Simulation summary

crystal & space group & method & result & expt. \\
\hline
Y6ZnSe5 & C2/m & r2SCAN & nearest-neighbour bond length d(Y–Zn) 2.80 Å; nearest-neighbour bond length d(Y–Se) 2.90 Å & - \\
ScZr$_{3}$Zn$_{6}$ & P2$_{1}$/m & r2SCAN & E$_{f}$ -0.3 eV atom⁻¹ & - \\
Cs$_{2}$SrEuSb$_{2}$ & P$\bar{4}$m2 & HSE06 & theoretical minimum direct energy gap 1.92 eV; theoretical band gap with SOC 1.63 eV & - \\
CaAu$_{2}$Al & R$\bar{3}$m & r2SCAN & wavelength of the dip in reflectivity 420 nm; reflectivity at the dip 34 % & - \\
Au$_{2}$AgSb & Pmmm & r2SCAN & E$_{f}$ 0.0 eV atom⁻¹ & - \\
Fe$_{4}$(PO$_{4}$)$_{3}$ & C2/c & r2SCAN+U & mean net atomic charge of Fe from Bader analysis 1.66 e; mean net atomic charge of P from Bader analysis 3.89 e; mean net atomic charge of O from Bader analysis -1.53 e & - \\
LaAu7Zn5 & Imm2 & r2SCAN & ρλ along the worst axis 18.0 ×10⁻¹⁶ Ω m² & - \\
AuAs$_{2}$ & Pnnm & r2SCAN & mean Au Bader volume 21.4 Å^3; mean As Bader volume 20.9 Å^3 & - \\
AgPbSbS$_{3}$ & P2$_{1}$/c & r2SCAN & occupied Sb 5s band centre relative to the VBM -8.65 eV; Sb 5p PDOS per atom integrated over occupied states 2.5; S 3p PDOS per atom integrated over occupied states 4.7; occupied S 3p band centre relative to the VBM -2.67 eV & - \\
ZrNi & Pmma & r2SCAN & E$_{f}$ -0.4 eV atom⁻¹ & ZrNi (Cmcm): formation enthalpy -101 kJ/mol (298 K, direct synthesis calorimetry) \\
Ca4Al2Sn5 & P2/m & r2SCAN & Al 3p PDOS per atom integrated over occupied states 2.6; Al 3p-band center vs. E$_{F}$ (occupied states) -2.66 eV; Sn 5s PDOS per atom integrated over occupied states 1.5; Sn 5s-band center vs. E$_{F}$ (occupied states) -7.25 eV; Sn 5p PDOS per atom integrated over occupied states 3.2; Sn 5p-band center vs. E$_{F}$ (occupied states) -2.32 eV & - \\
CaNiSi$_{3}$ & I4mm & r2SCAN & mean net atomic charge of Ca from Bader analysis 1.37 e; mean net atomic charge of Ni from Bader analysis -0.90 e; mean net atomic charge of Si from Bader analysis -0.16 e & - \\